DFT results

crystal  symmetry  system  measured  theory  remark  result
In2Al2PAs3  P-4m2  -  -  PET-OMat-S (machine-learned potential)  -  lowest zone-center optical phonon frequency (negative if imaginary) 57.05 1/cm
Ca2AsP3N8  P1  -  -  DFT (LDA)  doubtful: it includes the strain energy of another functional's geometry  excess enthalpy over a mechanical mixture of Cc CaP2N4 and Cc CaAs2N4 8.631 meV per atom
Hf2ZrSnSe4S4  C2/m  -  -  DFT-r2SCAN  doubtful: it includes the strain energy of another functional's geometry  excess enthalpy over a mechanical mixture of C2/m Hf2ZrSnSe8 and C2/m Hf2ZrSnS8 10.51 meV per atom
Mg2PbSiSb4  I-4  -1.6% (001) biaxial strain  -  PET-MAD-S 1.6+D3(BJ) (machine-learned potential)  without LO-TO splitting  highest Γ-point phonon frequency 331 1/cm
Pb5Se4Te  Immm  -  -  PET-OMat-S (machine-learned potential)  -  Hill shear modulus 20.86 GPa; Young's modulus E in the Hill approximation 53.81 GPa; isotropic Poisson ratio (VRH) 0.290; isotropic aggregate V_P 2.987 km s⁻¹; polycrystalline transverse sound velocity 1.625 km s⁻¹; Debye temperature Θ_D from the average sound velocity 171.6 K
La2ZrScGe2  Immm  -  -  DFT-PBEsol  -  atomic volume 24.6 Å³/atom
MgCd3S3Te  Pmn21  -  -  DFT-PBEsol  -  Hill shear modulus 15.81 GPa; Young's modulus E in the Hill approximation 43.20 GPa; isotropic Poisson ratio (VRH) 0.366; isotropic aggregate V_P 4.027 km s⁻¹; polycrystalline transverse sound velocity 1.850 km s⁻¹
Ta2Co  I4/mcm  +1% biaxial strain in the (110) plane  -  EAM (force field)  -  lowest zone-center optical phonon frequency (negative if imaginary) 63.16 1/cm
Cs2NiF5  P4/mmm  -  -  DFT-r2SCAN  -  calculated E_gap 1.46 eV
CdSn3O4  Amm2  -1% (001) biaxial strain  -  rVV10  without LO-TO splitting  highest Γ-point phonon frequency 487 1/cm
NbZrN  P4/nmm  -  -  DFT-HSE06  -  incompressibility 206 GPa
L10 VPt  -  -  -  PET-OMat-S (machine-learned potential)  -  lowest zone-center optical phonon frequency (negative if imaginary) 166.4 1/cm
In2GaAsPSb  P1  -  -  DFT-PBEsol  -  atomic volume 27.2 Å³/atom
Ge2MoSiO6  R3  -  -  r²SCAN+rVV10  -  atomic volume 13.3 Å³/atom
LiSn2I5  C2  -1% strain applied along the [100] axis  -  DFT-HSE06  -  calculated E_gap 1.69 eV
Fe2Pd  Cmmm  -  -  DFT-PBEsol  -  theoretical density 9.551 g/cm^3; mean NN distance 2.597 angstrom; cell length a 3.658 angstrom; lattice constant b 11.24 angstrom; lattice parameter c 3.687 angstrom; average distance from the Pd site to its 8 nearest neighbors 2.600 angstrom
CdI2-type SiS2  P-3m1  +0.5% uniaxial strain along [11-20]  -  HSE06+D3  -  calculated E_gap 2.22 eV
InAl3N3As  P3m1  -  -  DFT-r2SCAN  -  atomic volume 14.3 Å³/atom
Ga3B2P3Sb2  R3m  +1% biaxial strain in the (0001) plane  -  optB86b-vdW  -  D(E) averaged from about 0.2 eV below to about 0.2 eV above E_F 0.107 states/eV per atom
Ti3Au2Ga  P4/mmm  -  -  DFT-PBEsol  doubtful  ω_p ∥ c 3.054 eV
InAlSe2  P-1  -  -  DFT-HSE06  -  atomic volume 28.8 Å³/atom
YO  P63/mmc  -  -  DFT-PBEsol  -  D(E) averaged from about 0.2 eV below to about 0.2 eV above E_F 0.305 states/eV per atom; direction-averaged Drude plasma frequency 4.649 eV; basal-plane Drude plasma energy ħω_p 3.228 eV; ω_p ∥ c 6.633 eV; directionally averaged resistivity–mean free path product 14.19 10⁻¹⁶ Ω m²; ρ_0λ within the basal plane 30.31 10⁻¹⁶ Ω m²
NaCaCdSb  F-43m  -  -  DFT-PBEsol  -  lowest zone-center optical phonon frequency (negative if imaginary) 66.95 1/cm; average lattice thermal conductivity at 300 K 0.904 W/mK; orientation-averaged phonon thermal conductivity at 300 K for isotopically pure material 0.908 W/mK
CsNa2SbSe4  I-42m  -  -  SOGGA11  doubtful: it includes the strain energy of another functional's geometry  E_form -0.59 eV atom⁻¹
Cd2Zn2Se3Te  R3m  -  -  DFT-r2SCAN  -  cell length a 4.249 angstrom; lattice parameter c 41.80 angstrom; theoretical density 5.489 g/cm^3; mean NN distance 2.565 angstrom
alpha-ZnP2  P43212  +2% biaxial strain in the (001) plane  unstrained ZnP2 (P21/c): static permittivity = 9.3 (along c)  DFT-r2SCAN  -  ε(0) 10.1
BaMgCu  P4/nmm  -  -  DFT-PBEsol  -  C33 17.58 GPa; C44 12.39 GPa; direction-averaged Drude plasma frequency 4.204 eV; basal-plane Drude plasma energy ħω_p 4.627 eV; ω_p ∥ c 3.194 eV; directionally averaged resistivity–mean free path product 14.42 10⁻¹⁶ Ω m²
Mg2HgZnTe4  Pmm2  +0.8% (100) biaxial strain  -  DFT-r2SCAN  -  ε(0) 11.2
Zr2VMn  R-3m  -  -  SevenNet-l3i5 (machine-learned potential)  -  Debye temperature Θ_D from the average sound velocity 207.0 K
ZrCuGa5  P4/mmm  -  -  DFT (LDA)  -  E_form -0.30 eV atom⁻¹
MgCd3Te3S  Cm  -  -  DFT-PBEsol  -  atomic volume 31.2 Å³/atom
HgCdSSe  R3m  -  -  DFT-r2SCAN  -  lowest zone-center optical phonon frequency (negative if imaginary) 25.73 1/cm; average lattice thermal conductivity at 300 K 1.385 W/mK; κ_ph(300 K) perpendicular to the c axis 1.463 W/mK; orientation-averaged phonon thermal conductivity at 300 K for isotopically pure material 1.396 W/mK